Simulation summary

Cr4CuFeS8 (F-43m, #216) by r²SCAN → net magnetic moment μ 0.50 μB per atom [measured: Fe0.5Cu0.5Cr2S4 (alloy, F-43m): saturation moment per atom 0.4571 μB (4 K, SQUID magnetometry)]
Fe2Sc (Fd-3m, #227) by WC → net magnetic moment μ 0.84 μB per atom [measured: Fe2Sc (P63/mmc): net moment 0.773 μB/atom (at 4 K, from magnetisation isotherms, on a powder)]
BFe2Ni (I-4, #82), +1% biaxial strain in the (001) plane by GGA-PBEsol → net magnetic moment μ 0.99 μB per atom
FeGe2Mn (P21, #4), -0.8% uniaxial strain along [100] by DFT-LDA → net magnetic moment μ 0.74 μB per atom
CoF4KRb (P-1, #2) by PBE+U → net magnetic moment μ 0.43 μB per atom
CoLu2Sn4 (Cmcm, #63) by GGA-PBE → net magnetic moment μ 0.00 μB per atom
O2Se2TaV (Cmmm, #65) by GGA-PBEsol → net magnetic moment μ 0.00 μB per atom
Ir2O8RuV (Cmm2, #35) by GGA-PBE → net magnetic moment μ 0.06 μB per atom